1. ordered GaTe0.5Se0.5 (P63mc), +3% biaxial strain in the (0001) plane: LDA energy relative to the unstrained cell 13.08 meV/atom, mean in-plane stress, positive in tension 2.636 GPa
2. alpha-GeSe: rev-vdW-DF2 density 5.335 g/cm³, mean distance to the nearest neighbour 2.585 Å, lattice constant a 11.07 Å, lattice constant b 3.898 Å, lattice constant c 4.374 Å, shortest distance from Ge to another atom 2.585 Å [experimental value: density = 5.6 g/cm³, a = 10.833, b = 3.836, c = 4.395 Å (orthorhombic alpha-GeSe, single crystal, 250.7 K, Pnma setting, single-crystal XRD, on the paper's own axes)]
3. CrV3O6 (R3): PBE volume 10 Å³/atom
4. YMgAl (P-62m): PBEsol volume 23 Å³/atom
5. TaSTe (P-6m2): rev-vdW-DF2 volume 22 Å³/atom
6. ordered W0.5Mo0.5Se2 (P-6m2), +1.2% biaxial strain in the (0001) plane: PET-OMAD-S+D3(BJ) (machine-learned potential) (remark: without LO-TO splitting) highest zone-center phonon 352 cm-1
7. PbHgS2 (P3m1), on the lattice of PbCdS2: PBE electron effective mass 0.19 m_e
8. 8H-SiC, -3% uniaxial strain along [0001]: LDA calculated band gap 1.5 eV [experimental value: unstrained SiC (8H, P63mc): band gap = 2.86 eV (indirect, exciton gap)]
9. ZrWSe2Te2 (P3m1): LDA (remark: doubtful) density of states within about 0.4 eV of the Fermi level 0.509 states/eV per atom
10. InZn4As3 (P4/mmm): PBEsol bulk modulus 43 GPa
11. C3Si (P-4m2): PBEsol lattice constant a 2.782 Å, lattice constant c 4.097 Å, density 3.357 g/cm³, mean distance to the nearest neighbour 1.685 Å, shortest distance from Si to its first shell of neighbours 1.828 Å, longest distance from Si to its first shell of neighbours 1.828 Å
12. Ba2PbSnO6 (P4/mmm): AM05 volume 15 Å³/atom
13. Mg5S4Se (I-4m2): PBEsol formation energy -1.4 eV/atom
14. K2AgVSe4 (Fddd), -3% biaxial strain in the (001) plane: PBEsol longest distance from V to its first shell of neighbours 2.302 Å, strain normal to the (001) plane 2.226 %
15. BaSrScNbO6 (P4/nmm), -3.6% uniaxial strain along [110], other dimensions held: PET-OMAD-S (machine-learned potential) energy relative to the unstrained cell 19.41 meV/atom, uniaxial stress, positive in tension -13.66 GPa
16. PtInSn (F-43m): PBEsol density of states within about 0.2 eV of the Fermi level 0.314 states/eV per atom, mean Fermi velocity 10.54 10⁵ m/s